Computed values

According to GGA-PBEsol, Na2CO3 (sodium carbonate) (space group C2/m) has a volume of 11.4 Å³ per atom. As measured, it has a volume of 11.56 Å³/atom (295 K, diffraction).

According to GGA-PBE, Ru3C (space group Cmcm) (at 6 GPa) has a density of states within about 0.2 eV of the Fermi level of 0.924 states/eV per atom.